Calculated properties

DFT (PBEsol) run on RuSrBa2O6 [I4/m, no. 87] (remark: not the ground state) finished: lowest optical phonon at the zone centre (negative if imaginary) = 23.54 cm⁻¹
DFT (r2SCAN) run on AlGa2Ni2 [P-3m1, no. 164], +1% biaxial strain in the (0001) plane, other dimensions held finished: mean distance to the nearest neighbour = 2.415 Å, shortest distance from Ga to its first shell of neighbours = 2.409 Å, longest distance from Ga to its first shell of neighbours = 2.908 Å
PBEsol+D3(BJ)-ATM run on AgI [Cmme] (remark: doubtful: it relaxed to a cell whose proportions differ from the given one's by over 8%) finished: volume = 30.0 Å³ per atom [experimental value: AgI (P6mm): volume 34.45 Å³/atom (diffraction)]
hybrid DFT (HSE06) run on Ba2SrGa2O6 [C2/m] finished: calculated band gap = 4.13 eV
DFT (r2SCAN) run on Al2GaScN4 [P3m1, no. 156], at 6 GPa finished: lattice constant a = 3.185 Å, lattice constant c = 10.29 Å, density = 4.127 g/cm³, mean distance to the nearest neighbour = 1.912 Å, shortest distance from N to its first shell of neighbours = 1.877 Å, longest distance from N to its first shell of neighbours = 2.135 Å
HSEsol run on In4N2PSb [P3m1, no. 156], -3% biaxial strain in the (0001) plane finished: calculated band gap = 0.00 eV
PBEsol+SOC run on Co3AlNi2 [P3m1] finished: density of states within about 0.2 eV of the Fermi level = 1.032 states/eV per atom, largest spin moment on one atom = 1.658 μB, largest orbital moment on one atom, in size = 0.081 μB
PET-OMAD-S (machine-learned potential) run on ZnBr3 [C2] finished: bulk modulus = 5 GPa
mBEEF run on NbAlO4 [F-43m, no. 216] finished: volume = 23.2 Å³ per atom
hybrid DFT (HSE06) run on Au5AgPtCd [Immm, no. 71] finished: bulk modulus = 141 GPa
DFT (PBEsol) run on InP2O4Br [P4/mmm, no. 123] finished: formation energy = -1.03 eV per atom
PET-OMAD-S (machine-learned potential) run on AuNaRb3ICl2 [Pm, no. 6] finished: lowest optical phonon at the zone centre (negative if imaginary) = 27.81 cm⁻¹
DFT (PBEsol) run on hexagonal LiO [P63/mmc], +2% biaxial strain in the (11-20) plane finished: volume = 8.2 Å³ per atom [experimental value: unstrained LiO (P63/mmc): volume 8.47 Å³/atom (diffraction)]
DFT (PBEsol) run on Cu4SnIn [F-43m, no. 216] finished: formation energy = 0.00 eV per atom
GW (G0W0 from r2SCAN) run on Zn4PbTe5 [Imm2, no. 44], on the lattice of HgZn4Te5 finished: calculated band gap = 1.35 eV
DFT (PBEsol) run on Cr2Ta [Fd-3m, no. 227], +1.5% biaxial strain in the (111) plane finished: calculated band gap = 0.00 eV